formula	space group	experiment	functional	remark	result
NdTa3O9	P21/m	-	DD-r2SCANH	4f levels left out	calculated band gap 5.5 eV
orthorhombic Ga₃Co₂Y	Cmcm	-	r2SCAN	-	bulk modulus 111 GPa
orthorhombic Sc₂SbS	Pnma	-	r2SCAN	-	spin polarisation of the current, negative for the minority spin 0.00 %; lowest plasma frequency of any direction 1.48 eV; highest plasma frequency of any direction 2.55 eV; resistivity times mean free path 35.0 10⁻¹⁶ Ω m²; resistivity times mean free path, along the best axis 26.3 10⁻¹⁶ Ω m²; resistivity times mean free path, along the worst axis 78.6 10⁻¹⁶ Ω m²
rhombohedral HgPm₄S₂	R3̄m	-	r2SCAN+rVV10	-	ratio of the second-greatest to the greatest of the three principal plasma energies 1; share of sunlight that a flat surface absorbs 47 %; transmittance of daylight through a film 10 nm thick 44 %; plasmonic quality −ε1/ε2 at 633 nm 0.33; reflectance at 633 nm 51 %; contrast of the reflectance between polarisations at 633 nm 2 points
orthorhombic Tl₃Ca₇N₂	Cmmm	-	r2SCAN	-	density 5.21 g/cm³; energy above competing phases 7 meV/atom; cohesive energy 3.29 eV/atom; states at Fermi level 0.42 per eV per atom
orthorhombic Nb₃KO₈	Pmmn	Nb3KO8 (Cmcm): volume 14.91 Å³/atom (diffraction)	HSE06	-	volume 16 Å³/atom
Bi3VO7	P-1	-	r2SCAN+rVV10	-	magnetic moment 0.0 μB/atom
pseudowollastonite-type SrGeO3	C2/c	SrGeO3 (Pm-3m): bulk modulus 194 GPa (powder X-ray diffraction in a diamond anvil cell)	r2SCAN+rVV10	-	bulk modulus 74 GPa
Mg2Ir6B	Fm-3m	-	r2SCAN	-	ratio of the second-greatest to the greatest of the three principal plasma energies 1; share of sunlight that a flat surface absorbs 33 %; transmittance of daylight through a film 10 nm thick 21 %; plasmonic quality −ε1/ε2 at 633 nm 0.33; reflectance at 633 nm 64 %; contrast of the reflectance between polarisations at 633 nm 0 points
trigonal ULi₂Cl₆	P3̄1m	-	r2SCAN	-	density 3.63 g/cm³; energy above competing phases 10 meV/atom; cohesive energy 3.94 eV/atom
monoclinic TiZrTe₄	P2/m	-	vdW-DF3-opt2	-	formation energy -0.8 eV/atom
orthorhombic SnSr₂	Pnma	-	r2SCAN	-	formation energy -0.8 eV/atom